Computed values

InP5 in Pmc21, No. 26 by r²SCAN+rVV10 => band gap pressure coefficient -144 meV/GPa, computed bandgap volume deformation potential αV 3.56 eV, computed rate of change of the minimum vertical gap with the natural logarithm of volume 4.65 eV, incompressibility K 24.8 GPa
chromium(II) phosphate (Cr3(PO4)2) in P-1, No. 2 by r²SCAN+U => band gap pressure coefficient -86.7 meV/GPa, computed bandgap volume deformation potential αV 4.77 eV, volume scaling exponent of the magnetic moment 0.07, incompressibility K 55.0 GPa
C10H4N2S4 in P21/c, No. 14 by r²SCAN+rVV10 => band gap pressure coefficient -50.0 meV/GPa, computed bandgap volume deformation potential αV 0.60 eV, computed rate of change of the minimum vertical gap with the natural logarithm of volume 0.50 eV, incompressibility K 11.9 GPa
RbPdVS4 in I4/mcm, No. 140 by r²SCAN+rVV10 => band gap pressure coefficient -50.3 meV/GPa, computed bandgap volume deformation potential αV 0.92 eV, computed rate of change of the minimum vertical gap with the natural logarithm of volume 0.70 eV, incompressibility K 18.3 GPa
C14H24Cl12MnN8Nb6 in Fm-3m, No. 225 by r²SCAN+rVV10 => band gap pressure coefficient -289 meV/GPa, computed bandgap volume deformation potential αV 9.06 eV, computed rate of change of the minimum vertical gap with the natural logarithm of volume 8.98 eV, volume scaling exponent of the magnetic moment -0.04, incompressibility K 31.4 GPa
KFe2As2 in I4/mmm, No. 139 by r²SCAN => band gap pressure coefficient -50.0 meV/GPa, computed bandgap volume deformation potential αV 1.76 eV, computed rate of change of the minimum vertical gap with the natural logarithm of volume 1.27 eV, volume scaling exponent of the magnetic moment 0.37, incompressibility K 35.2 GPa; vs experiment: bulk modulus 40 GPa (tetragonal ThCr2Si2-type, powder, 300 K, high-pressure synchrotron XRD)
Nd2Sn2O7 in Fd-3m by r²SCAN (remark: 4f levels left out) => band gap pressure coefficient 45.9 meV/GPa, computed bandgap volume deformation potential αV -8.31 eV, computed rate of change of the minimum vertical gap with the natural logarithm of volume -8.31 eV, incompressibility K 181 GPa; vs experiment: bulk modulus 199.2 GPa (powder, ultrasonic resonance)
LaWB4 in Pbam, No. 55 by r²SCAN => band gap pressure coefficient -5.9 meV/GPa, computed bandgap volume deformation potential αV 1.19 eV, computed rate of change of the minimum vertical gap with the natural logarithm of volume 0.61 eV, incompressibility K 202 GPa